Simulation summary

With HSE06 hybrid DFT, we obtain for Co₂InGe₂ in No. 164 a bulk modulus of 135 GPa.
Calculations on RbNaBe₂P₂ in No. 99 with optB88-vdW yield a formation energy per atom of -0.49 eV per atom.
With r2SCAN meta-GGA, we obtain for Cs₃KMoWO₈ in No. 156 (remark: without LO-TO splitting) a maximum zone-center phonon frequency (no LO-TO splitting) of 945 cm^-1.
Calculations on AgGaSO₅ in No. 15 with r²SCAN+D3(BJ)-ATM yield an effective mass of electrons of 0.41 m0.
With r2SCAN meta-GGA, we obtain for K2PdH6 in Fm-3m an effective mass of electrons of 0.59 m0.
Calculations on GeSi₂ in No. 164 (+3% biaxial strain in (0001), no Poisson relaxation) with GFN1-xTB (tight binding) yield a ΔE vs. the undeformed cell of 21.68 meV atom⁻¹ and a mean biaxial stress (tension positive) of 4.570 GPa.
Calculations on HgGaBr4 in P-1 (at 3 GPa) with r²SCAN+D3(BJ) (remark: without LO-TO splitting) yield a maximum zone-center phonon frequency (no LO-TO splitting) of 302 cm^-1.
With DFT (PBEsol), we obtain for Ac₄N₂TeSeI₂ in No. 8 (remark: doubtful) a mean clamped-ion dielectric constant of 6.659 and a n_∞ (orientational average) of 2.580.
With r2SCAN meta-GGA, we obtain for BaLaAl2O6 in Fm-3m a calculated band gap of 0.00 eV.
Calculations on ZrS₃ (zirconium trisulfide) in No. 11 (-2% strain applied along the [100] axis) with HSE06+D3 yield a first-shell Zr bond distance (max.) of 2.678 Å and an average transverse strain of 0.321 %.
Calculations on BaSb₂O₆ (barium antimonate) in No. 123 (biaxial ε_∥ = +2%, (001) plane) with MS1 yield an atomic volume of 14.7 Å3/atom. As measured, unstrained BaSb2O6 (P-31m) has a volume of 15.59 Å³/atom (294 K, diffraction).
With DFT (PBEsol), we obtain for KLi₂As in No. 166 a bulk modulus of 21 GPa.
Calculations on Cr₃IrN in No. 221 with HSE06 hybrid DFT yield a calculated band gap of 0.00 eV.
With HSE06 hybrid DFT, we obtain for rutile vanadium dioxide (biaxial ε_∥ = +0.75%, (110) plane) a maximum spin magnetic moment on a single atom of 0.896 Bohr magnetons, a ΔE vs. the undeformed cell of 2.297 meV atom⁻¹ and a mean biaxial stress (tension positive) of 4.976 GPa.
Calculations on CdI2-type vanadium ditelluride (biaxial ε_∥ = -4.5%, (0001) plane) with rVV10 yield an atomic volume of 25.8 Å3/atom. As measured, unstrained VTe2 (C2/m) has a volume of 24.47 Å³/atom (diffraction).
Calculations on SrRu₂Si₂ in No. 139 with TPSS yield a density of states N(E) averaged over approximately E_F ± 0.2 eV of 0.415 states/eV per atom.